Computed values

magnesium monoxide (MgO), (110) thin film, thickness ≈ 7 Å / DFT (PBEsol) / electron affinity (EA) 2.70 eV
monoclinic nickel(II) chromate (NiCrO4) [C2/m, #12], atomically thin sheet, layer count 1 / DFT-LDA / work function Φ 7.31 eV
Ca2SeSO6 [Pmn21] / MACE-MPA-0 (machine-learned potential) / bulk modulus K 63 GPa
BaSr2Co3O6 [C2] / DFT (PBE) (remark: doubtful: it includes the strain energy of another functional's geometry) / formation energy -1.75 eV atom⁻¹
trigonal In2NP(11-20) slab [P3m1, #156], thickness t = 5.8 Å / HSE06 hybrid DFT / ionization potential (IP) 5.68 eV
tetragonal Zr2HfNbO8 [I-42m, #121] / DFT (PBE) (remark: doubtful) / N(E) within ~0.4 eV of E_F 0.338 states/eV per atom
orthorhombic GeSiO4(110) slab [C222_1, #20], thickness t = 15.0 Å / DFT (PBE) (remark: doubtful: it includes the strain energy of another functional's geometry) / surface energy γ 1.00 J/m^2
monoclinic Bi2Sb2Se3TeS2 [Pm, #6] / r2SCAN+D3(BJ) (remark: doubtful: it includes the strain energy of another functional's geometry) / enthalpy of mixing ΔH_mix from the Pm end members Bi2Sb2Se3Te3 and Bi2Sb2Se3S3 0.742 meV atom⁻¹
hexagonal lithium cobalt dioxide (LiCoO2) [P6_3mc, #186] / DFT (PBE) / mean atomic volume 8.3 Å³ per atom [expt.: LiCoO2 (R-3m): volume 8.04 Å³/atom (298 K, diffraction)]
orthorhombic FeCo3B2 [Fmm2, #42], ruthenium atom occupying an iron lattice site (Ru_Fe), 1 out of 6 / DFT (PBE) / substitution energy E_sub 0.64 eV
trigonal TiMoS3Se [P3m1, #156] / r2SCAN+D3(BJ) / a 3.276 angstrom / c-axis length 12.37 angstrom
monoclinic Hf2ZrNb2S10 [Cm, #8], atomically thin sheet, layer count 1 / PBE+D3(BJ) / energy of cleavage 0.48 J/m^2